Simulation summary

wurtzite indium phosphide(11-20), 4.2 Å film; GGA-PBE; theoretical band gap: 2.0 eV [expt.: InP (P63mc): band gap = 1.42 eV (nanostructure, 300 K, photoluminescence)]